Simulation summary

TaTiO4 (Cmmm, no. 65), -0.75% biaxial strain in the (100) plane | PBE | cell volume per atom 11.3 Å3/atom
CoSe (P63/mmc, no. 194) | PBE+rVV10L | theoretical E_gap 0.00 eV
In2PBr (P-6m2) | LDA | cell volume per atom 31.8 Å3/atom
Fe2CoPt (Cmcm, no. 63), +4.5% shear strain between [010] and [100] | WC | density of electronic states g(E) within roughly 0.2 eV on either side of the Fermi level 0.817 states/eV per atom | spin polarisation of the electronic states near the Fermi level -47.55 % | largest single-site spin moment (m_max) 2.682 μ_B
GeSiO4 (P-421m, no. 113), -1.2% biaxial strain in the (100) plane | PBEsol | average electron effective mass 0.35 m_0
TaNi3Cu3Ga (Pmmm), at 12 GPa | PBEsol | a-axis lattice constant 3.622 Å | length of lattice vector b 3.777 Å | lattice parameter c 6.650 Å | crystallographic density D_x 11.27 g/cm³ | average nearest-neighbor distance 2.441 Å | min. Ta–1NN distance 2.486 Å
AsI3 (R-3, no. 148) | r2SCAN+D3(BJ) | average electron effective mass 0.69 m_0
Ba2Fe2OS2F2 (I4/mmm), -1.2% uniaxial strain along [001] | PBEsol | total magnetic moment per atom 0.84 μB per atom
CdMn2ZnTe4 (R3m), -0.8% uniaxial strain along [11-20] | PBE | cell volume per atom 32.4 Å3/atom
Na2Ti2Sb2O (I4/mmm, no. 139) | MS2 | theoretical E_gap 0.00 eV
HfGeO4 (Pnc2, no. 30) | LAK | reciprocal of the direction-averaged inverse hole effective mass 1.701 m_0
SnSeTe, two-dimensional crystal, on the lattice of WSeTe | LDA (remark: doubtful) | work function Φ 5.70 eV
W2RuFe3 (Ama2, no. 40), +1% biaxial strain in the (010) plane | WC (remark: doubtful) | theoretical E_gap 0.00 eV
NiP2 (Pnnm, no. 58) | SCAN | density of electronic states g(E) within roughly 0.2 eV on either side of the Fermi level 0.204 states/eV per atom
MoSe2, two-dimensional crystal, -1.2% uniaxial strain in its plane, at right angles to a shortest lattice vector | HSE03 | theoretical minimum direct band gap 1.956 eV
Cd2SSe (R3m, no. 160) | SevenNet-0 (machine-learned potential) | cell volume per atom 28.1 Å3/atom
Ag3AsSe3 (R3c, no. 161), at 4.5 GPa | PET-MAD-S 1.6 (machine-learned potential) | cell volume per atom 21.0 Å3/atom; vs measured: Ag3AsSe3 (R3c) at ambient pressure: volume = 23.06 Å³/atom (diffraction)
YPdGa2 (Cmmm) | r²SCAN (remark: doubtful: it includes the strain energy of another functional's geometry) | E_f -0.82 eV atom⁻¹
NiV2 (Fm-3m) | SevenNet-0 (machine-learned potential) | E_f 0.30 eV atom⁻¹
Ba3SO6, two-dimensional crystal | PBEsol (remark: doubtful) | reciprocal of the direction-averaged inverse hole effective mass 1.878 m_0
Zn3S2Se (Imm2), -1% biaxial strain in the (010) plane | revPBE | strain energy 1.224 meV/atom | mean in-plane normal stress in the tension-positive convention -1.104 GPa
InAlAsP (P3m1, no. 156) | WC | theoretical minimum direct band gap 0.543 eV
CoAgSnSb (Pmn21, no. 31) | PBEsol | total magnetic moment per atom 0.13 μB per atom
rock-salt LaP | PBEsol | bulk elastic modulus 78 GPa; vs measured: bulk modulus = 67 GPa